DFT results

When a film, in (100) orientation, of ZrCo2P2 (thickness ≈ 7 Å, indices referred to the ordered cell) is calculated with HSE12 (remark: doubtful), the workfunction is 4.5 eV.
We ran HSE on V_La^{0} in LaNi4Si (Cmmm) (36-atom simulation cell) and found that its density of states within about 0.4 eV of the Fermi energy is 0.378 states/eV per atom.
We ran WC on Hf substituting for Nb in Nb4Mo5 (I4/mmm) (1 in 12) and found that its density of states within about 0.4 eV of the Fermi energy is 0.644 states/eV per atom.
When the (110) surface of MgYCu2 (Fm-3m) (4.6 Å thin film) is calculated with r²SCAN, the surface energy is 1.1 J/m2.
In experiments on undoped Cu2CdSnSe4 (tetragonal, I-42m), the band gap is 0.96 eV. We ran HSE on Na substituting for Cu in stannite Cu2CdSnSe4 (I-42m) (1 in 8) (remark: doubtful) and found that its theoretical largest gap near E_F is 0.718 eV.
When the (11-20) surface of V4GaGeC2 (P-6m2) (5.9 Å thin film) is calculated with GGA-PBEsol, the surface energy is 2.9 J/m2.
When NbSn2TeS3Se2 (Cm) is calculated with r²SCAN (remark: doubtful: it includes the strain energy of another functional's geometry), the ΔE_mix vs. C2/m NbSn2S4Se2 and C2/m NbSn2Te4Se2 is -1.385 meV atom⁻¹.
When the (100) surface of Ti3Pd7 (C2/m) (6.9 Å thin film) is calculated with GGA-PBEsol, the density of states within about 0.2 eV of the Fermi energy is 0.902 states/eV per atom.
When the (101) surface of LaCoSb2 (P4/nmm) (8.0 Å thin film) is calculated with r²SCAN, the density of states within about 0.2 eV of the Fermi energy is 0.393 states/eV per atom, the electron spin polarization in an energy window around E_F is -9.81 % and the maximum spin magnetic moment on a single atom is 1.334 μ_B.
When the (001) surface of TiTaGe (I4/mmm) (14.1 Å thin film) is calculated with LDA (remark: doubtful: it includes the strain energy of another functional's geometry), the surface energy is 1.6 J/m2.
When the (101) surface of YScAs (P4/nmm) (14.4 Å film) is calculated with GAM, the workfunction is 2.7 eV.
We ran HSE on a film, in (100) orientation, of FePtNi (thickness: approx. 8 Å, indexing: ordered cell, substitution: Co for outermost Fe) and found that its theoretical band gap is 0.0 eV.
We ran HSE on V4Mo5 (I4/mmm) and found that its density of states within about 0.2 eV of the Fermi energy is 0.556 states/eV per atom.
We ran MACE-MPA-0 (machine-learned potential) on the (10-10) surface of Zr2Ni4GaSb (P-3m1) (10.7 Å thin film) and found that its surface energy is 1.9 J/m2.
When Cu_Rh in LaRhNiAl2 (Cmme) (1 out of 6) is calculated with BLYP, the density of states within about 0.4 eV of the Fermi energy is 0.694 states/eV per atom.
We ran r²SCAN on Sr2TeH2 (C2/m) and found that its theoretical band gap is 2.1 eV.
We ran r²SCAN+SOC on BaAg2GaGe (P4/nmm) and found that its theoretical band gap is 0.0 eV.
When the (001) surface of SrBiAs (Cmcm) (8.7 Å thin film) is calculated with HSE (remark: doubtful: it includes the strain energy of another functional's geometry), the surface energy is 0.3 J/m2.
We ran GGA-PBEsol on the (110) surface of MgAuSb (F-43m) (9.1 Å thin film) and found that its workfunction is 4.1 eV.
We ran GGA-PBEsol on the (101) surface of PdZnIn4 (P4/mmm) (7.4 Å film) and found that its density of states within about 0.2 eV of the Fermi energy is 0.502 states/eV per atom.
When a film, in (110) orientation, of Fe5CoNi4 (~8 Å thick ({310} of the parent tetragonal lattice)) is calculated with r²SCAN, the density of states within about 0.2 eV of the Fermi energy is 0.764 states/eV per atom, the electron spin polarization in an energy window around E_F is -59.00 % and the maximum spin magnetic moment on a single atom is 3.251 μ_B.
Experiment gives HgC4N2H4Br2 (C2/m) a volume of 14.24 Å³/atom (100 K, diffraction). When HgC4N2H4Br2 (C2/m) is calculated with r²SCAN (remark: doubtful), the mean atomic volume is 15 Å^3/atom.
When the (11-20) surface of Sc2Au4ZnGa (R-3m) (9.2 Å thin film) is calculated with HSE, the theoretical band gap is 0.0 eV.
We ran r²SCAN+rVV10 on Mn substituting for Cu in SrYCuSe3 (Cmcm) (1 in 6) and found that its substitutional energy is 0.4 eV.
We ran HSE on the (100) surface of AgNiO2 (C2/m) (10.4 Å thin film) (remark: doubtful: this k-mesh is coarse for a metal) and found that its electron affinity (EA) is 4.9 eV.
We ran r²SCAN on N_i^{0} in La2NTe (Cccm) (32-atom supercell, referenced to the pure elements) and found that its formation enthalpy is -2.9 eV.
When V_Nb^{0} (site 1 of 2) in ordered NbW0.5Mo0.5Se4 (P1) (24-atom simulation cell) is calculated with r²SCAN+rVV10 (remark: doubtful: the cells may differ in a second way, such as a distortion that only some of them made, so their differences needn't come from the stated change), the density of states within about 0.4 eV of the Fermi energy is 0.398 states/eV per atom.
We ran HSE12s+SOC on Sr2CaCu3O6 (C2/m) and found that its theoretical band gap is 0.0 eV.
We ran r²SCAN+rVV10 on the (100) surface of Y3Sn7 (Cmmm) (4.4 Å film) and found that its workfunction is 3.9 eV.
We ran HSEsol+SOC on ordered In0.5Al0.5P0.5Sb0.5 (R3m) and found that its theoretical band gap is 0.0 eV.
When ZrTaAlC (P63mc) is calculated with r²SCAN, the density of states within about 0.4 eV of the Fermi energy is 0.312 states/eV per atom.
When Fe5Co2Ni5 (C2/m) is calculated with PET-OMat-S (machine-learned potential), the mean atomic volume is 11 Å^3/atom.